First-principles data

Calculations on Ga2Pt2Rh(10-11) (No. 164) (t_film = 8.8 Å) with HSE06 yield a theoretical band-gap energy of 0.00 eV.
Calculations on HgS(101) (No. 136) (t_film = 14.4 Å) with HSEsol+SOC yield a theoretical band-gap energy of 2.87 eV. As measured, bulk HgS (P3121) has a band gap of 2.0 eV (red form).
With vdW-DF3-opt2, we obtain for Ru3TiP2(110) (No. 26) (t_film = 9.8 Å) a theoretical band-gap energy of 0.00 eV.
Calculations on hexagonal MoP with GGA-PBEsol yield a theoretical band-gap energy of 0.00 eV. Experimentally, MoP (P-6m2) has a band gap of 0 eV (a metal, no gap).
Calculations on Ni7Pd3(110) (No. 12) (t_film = 10.4 Å) with HSE03 yield a theoretical band-gap energy of 0.00 eV.
With r²SCAN, we obtain for GaRbCs2F6 (No. 225) a theoretical band-gap energy of 7.20 eV.
Calculations on ZrBi2Ag2O4Se2 (No. 139) with GGA-PBEsol yield a theoretical band-gap energy of 0.56 eV.
Calculations on the (110) surface of Co2AgAl3 (P4/mmm) (10.0 Å film) with r²SCAN yield a theoretical band-gap energy of 0.00 eV.